Simulation summary

According to PBEsol, NbMnSi (P$\bar{6}$2m, #189) has a density of 7.245 g/cm³, a mean distance to the nearest neighbour of 2.439 Å, a lattice constant a of 6.369 Å, a lattice constant c of 3.444 Å and a mean distance from the Si site to its 9 nearest neighbours of 2.500 Å. Measurements on it find a = 6.416, c = 3.553 Å (Fe2P type, 293 K).

At the SevenNet-0+D3(BJ) (machine-learned potential) level, LaYAl$_2$O$_6$ (I$\bar{4}$2m, #121) (uniaxial [100] strain of -1.6%) shows a volume of 10.4 Å³/atom.

At the PET-OMAD-S (machine-learned potential) level, eta-AuSn$_4$ (Ccce, #68) (-0.75% (001) biaxial strain) shows a volume of 24.6 Å³/atom. In the lab, unstrained AuSn4 (Aea2) shows a volume of 24.84 Å³/atom (diffraction).

According to PBE, TaWC (C2/m) (-1.2% biaxial strain in the (001) plane) has a lattice constant a of 10.83 Å, a lattice constant b of 3.055 Å, a lattice constant c of 5.384 Å, a density of 15.99 g/cm³, a mean distance to the nearest neighbour of 2.134 Å and a shortest distance from W to its first shell of neighbours of 2.119 Å.

At the PBEsol level, In$_2$GaAlO$_6$ (R3, #146) shows a lattice constant a of 5.202 Å, a lattice constant c of 13.58 Å, a density of 6.613 g/cm³, a mean distance to the nearest neighbour of 1.956 Å, a shortest distance from Al to its first shell of neighbours of 1.893 Å and a longest distance from Al to its first shell of neighbours of 1.994 Å.

At the PBE level, BAl$_7$N$_8$ (Pm, #6) shows a density of 3.220 g/cm³, a mean distance to the nearest neighbour of 1.814 Å, a lattice constant a of 5.318 Å, a lattice constant b of 3.076 Å, a lattice constant c of 9.830 Å and a β of the conventional cell of 90.35 °.

According to PBE+D3(BJ), LiHgB$_2$C$_2$ (P$\bar{3}$m1, #164) (at 2 GPa) has a change in volume of -2.276 %.

According to PBEsol, rock-salt MgSe (Fm-3m) has a calculated band gap of 1.76 eV. Experiment gives MgSe (zincblende, F-43m) a band gap of 4.0 eV.

According to LDA, ordered PbSe$_{0.75}$Te$_{0.25}$ (P4mm, #99) (remark: doubtful: the gap is so narrow that the bands may be inverted) has a hole mass (harmonic mean over directions) of 0.427 m_e.

At the GFN1-xTB (tight binding) level, Al$_3$PAs$_2$ (I$\bar{4}$m2, #119) (uniaxial [100] strain of -0.75%) shows a volume of 21.5 Å³/atom.

At the PBE level, Co$_3$Ni$_4$Cu (P4mm, #99) (uniaxial [100] strain of +1%) shows a density of states within about 0.2 eV of the Fermi level of 1.231 states/eV per atom, a spin polarisation near the Fermi level of -72.72 %, a largest spin moment on one atom of 1.737 μB, an energy relative to the unstrained cell of 0.795 meV/atom and a uniaxial stress, positive in tension of 2.317 GPa.

At the LDA level, ScTlS$_2$ (P6$_3$/mmc, #194) (-1% (10$\bar{1}$0) biaxial strain) shows an energy relative to the unstrained cell of 1.778 meV/atom and a mean in-plane stress, positive in tension of -1.340 GPa.